crystal  space group  system  method  cell volume per atom [Å3/atom]  experiment
In$_5$GaN$_3$As$_3$  #8  -  PET-MAD-S 1.6 (machine-learned potential)  20.4  -
BCT-ZnO  -  -  MACE-MPA-0+D3(BJ) (machine-learned potential)  12.7  ZnO (P63mc): volume = 11.90 Å³/atom (293 K, diffraction)
Pd2SiGe  P21  -1% uniaxial strain along [010]  DFT-PBE  15.8  -
TaWSi$_4$  #12  -  SevenNet-l3i5 (machine-learned potential)  14.2  -